First-principles data

- stannite Cu2ZnSiS4: DFT-HSE06 calculated smallest direct gap 2.55 eV; vs experiment: Cu2ZnSiS4 (wurtz-stannite, Pmn21): smallest direct gap = 3.48 eV (single crystal, E parallel to c, extrapolated to 0 K, piezoreflectance)
- CaLa2CoO6 (R-3, no. 148): DFT-HSE06 calculated smallest direct gap 3.15 eV
- defect chalcopyrite CdGa2Se4: DFT-HSE06 calculated smallest direct gap 2.40 eV, calculated Eg^SOC 2.25 eV; vs experiment: smallest direct gap = 2.43 eV (optical absorption), band gap = 2.43 eV
- La3MnFeSe7 (P6_3, no. 173): DFT-HSE06 calculated smallest direct gap 1.97 eV